Computed values

Calculations on the (110) facet of zincblende InP in #216 (8.3 Å film) with DFT-PBE yield a VBM depth below vacuum of 5.22 eV. When the (110) surface of InP (F-43m) is measured, the ionisation energy is 5.85 eV ((110) face, photoemission). With DFT-PBEsol, we obtain for the (11-20) facet of Zn2SSe in #160 (5.8 Å film) a VBM depth below vacuum of 5.82 eV. With PBEsol+D3, we obtain for a free-standing 2D crystal of t-SnBaF4 (2 layers) a VBM depth below vacuum of 5.48 eV. Calculations on a free-standing 2D crystal of BN in #187 (1 layer) with DFT-HSE06 yield a VBM depth below vacuum of 6.57 eV. With DFT-r2SCAN, we obtain for the (11-20) surface of GeSi3C3Sn in R3m (8.4 Å film) a VBM depth below vacuum of 4.59 eV. Calculations on the (100) facet of TiHfO4 in #119 (3.9 Å film) with HSEsol yield a VBM depth below vacuum of 8.38 eV. With LAK, we obtain for the (010) facet of Ga3Al3As3Bi2Sb in #8 (19.2 Å film) a VBM depth below vacuum of 4.34 eV. Calculations on a free-standing 2D crystal of GeSb2S2Te2 in #160 (1 layer) with rev-vdW-DF2 (remark: doubtful) yield a VBM depth below vacuum of 6.33 eV. With HSE06@PBE, we obtain for the (010) facet of TlYBr4 in #65 (20.9 Å film) a VBM depth below vacuum of 7.05 eV. Calculations on the (010) surface of LaTaO4 in P2/c (17.0 Å film) with r²SCAN+rVV10 yield a VBM depth below vacuum of 7.05 eV. With DFT (LDA), we obtain for the (010) facet of AlGaInN3 in #8 (4.9 Å film) a VBM depth below vacuum of 5.26 eV. With DFT-r2SCAN, we obtain for the (110) facet of MgO in #216 (11.4 Å film) a VBM depth below vacuum of 5.74 eV. Measurements on MgO (Fm-3m) find an ionisation energy of 6.7 eV (MIES).